* Ag1 Ba1 Si3 (space group I4mm): r2SCAN+SOC volume per atom 21.0 Å^3/atom
* Al3 Cu2 Rh1 (space group P4/mmm): PET-OMat-S (machine-learned potential) C44 90.04 GPa, polycrystalline Poisson's ratio ν (Hill average) 0.380
* ordered K0.5Li0.5TaO3 (space group Fm-3m): optPBE-vdW Debye characteristic temperature from elastic data 592.5 K
* WSTe (space group R3m), -1% biaxial strain in the (0001) plane: rev-vdW-DF2 volume per atom 21.2 Å^3/atom
* As2 Hf1 Ni1 Sr1 (space group I-4m2): DFT-HSE06 (remark: without LO-TO splitting) highest Γ-point phonon frequency 244 cm-1
* sodium tetrafluoroaurate (space group C2/m): SevenNet-l3i5 (machine-learned potential) volume per atom 16.5 Å^3/atom; vs measured: NaAuF4 (I4/mcm): volume 13.90 Å³/atom (diffraction)
* Sb1 Sc3 Se2 (space group Immm), at 0.5 GPa: DFT-HSE06 (remark: without LO-TO splitting) highest Γ-point phonon frequency 280 cm-1
* Nb2 Ni1 Pt1 (space group Cmmm): DFT-HSE06 calculated E_gap 0.00 eV
* Hg2 S2 Se2 Si1 (space group P1): LMBJ hole effective mass mh* harmonically averaged over directions 1.054 m_0
* Br6 Mo1 Na2 (space group R-3), -1.5% uniaxial strain along [11-20]: DFT (LDA) calculated E_gap 0.00 eV
* K4H2ClBr (space group P2/m), at 8 GPa: DFT-PBEsol lowest zone-centre optic mode frequency (negative when imaginary) 40.52 cm-1, mean electronic dielectric constant ε∞ 2.969, polarization-averaged long-wavelength refractive index 1.723
* Cu1 In1 Ti1 Zn1 (space group Pmmm): PET-OMAD-S (machine-learned potential) (remark: without LO-TO splitting) highest Γ-point phonon frequency 271 cm-1
* ordered In0.75Al0.25As (space group P-43m): DFT (LDA) (remark: doubtful: it includes the strain energy of another functional's geometry) ΔEf -0.27 eV atom⁻¹
* F6 Mg1 Na1 Rb2 (space group Fm-3m): PET-MAD-S 1.6 (machine-learned potential) volume per atom 15.1 Å^3/atom
* strontium hafnate (space group R-3c): MACE-MPA-0 (machine-learned potential) volume per atom 14.0 Å^3/atom
* Ca1 Co1 Ge2 Ru1 (space group I-4m2): DFT-HSE06 bulk elastic modulus 108 GPa
* RbN3 (space group R-3m): PET-MAD-S 1.6 (machine-learned potential) C44 4.02 GPa, polycrystalline Poisson's ratio ν (Hill average) 0.347, speed of sound (longitudinal, polycrystalline) 3.166 km/s, polycrystalline shear wave velocity 1.534 km/s, Debye characteristic temperature from elastic data 178.7 K
* K2CdSnS3Se (space group Cm): DFT-r2SCAN (remark: doubtful) hole effective mass mh* harmonically averaged over directions 1.602 m_0
* Al1 Fe2 Zr2 (space group Immm): DFT-r2SCAN lowest zone-centre optic mode frequency (negative when imaginary) 134.3 cm-1
* As1 Bi1 Mo1 (space group C2/m): DFT-HSE06 calculated E_gap 0.00 eV
* Al2 O6 Sr1 Ti1 (space group R-3): HSE06+BSE lowest direct exciton binding energy 1.540 eV, energy of the first bright exciton 3.784 eV, index of refraction n at a wavelength of 589 nm accounting for electron-hole attraction 1.958
* Ag1 Al2 Li1 S4 (space group I-4): DFT-HSE06 ΔEf -1.17 eV atom⁻¹
* Pd1 Pt1 Zr6 (space group Pm-3): DFT-PBEsol volume per atom 19.6 Å^3/atom
* ordered InP0.25As0.5Sb0.25 (space group P-4m2): GFN1-xTB (tight binding) lowest zone-centre optic mode frequency (negative when imaginary) -25.85 cm-1
* TiIr4Al3 (space group I4/mmm): DFT-PBEsol density of states N(E) averaged over approximately EF ± 0.2 eV 0.303 states/eV per atom, Hill shear modulus 115.9 GPa, Hill-averaged Young's modulus 300.8 GPa, C11 386.6 GPa, C12 172.1 GPa, C13 197.3 GPa
* Ag1 Ni2 Y3 (space group P4/mmm): DFT-PBEsol lowest zone-centre optic mode frequency (negative when imaginary) 57.98 cm-1
* palmierite-type Ba3Nb2O8, -2.4% biaxial strain in the (0001) plane, other dimensions held: DFT-r2SCAN lowest zone-centre optic mode frequency (negative when imaginary) -36.50 cm-1, mean electronic dielectric constant ε∞ 3.663, polarization-averaged long-wavelength refractive index 1.914, linear birefringence (e-ray index minus o-ray index) 0.030
* Sc3HgGa2 (space group P4/mmm): rVV10 (remark: doubtful: it includes the strain energy of another functional's geometry) ΔEf -0.50 eV atom⁻¹
* Co1 La1 P1 (space group I4_1md), -1.6% biaxial strain in the (001) plane: r2SCAN+SOC density of states N(E) averaged over approximately EF ± 0.2 eV 0.928 states/eV per atom, energy difference ΔE with respect to the unstrained lattice 5.431 meV atom⁻¹, half-trace of the in-plane stress tensor (compression negative) -3.041 GPa
* Al1 Nb1 O6 Pb2 (space group Fm-3m): DFT (LDA) (remark: doubtful: it includes the strain energy of another functional's geometry) ΔEf -2.49 eV atom⁻¹
* Ni1 Sc2 Zn1 (space group Amm2): DFT-r2SCAN volume per atom 17.7 Å^3/atom
* RhPt3Zn4 (space group P4/mmm), +3% shear strain between [100] and [001]: DFT-PBEsol density of states N(E) averaged over approximately EF ± 0.2 eV 0.213 states/eV per atom, energy difference ΔE with respect to the unstrained lattice 4.281 meV atom⁻¹, shear stress 3.313 GPa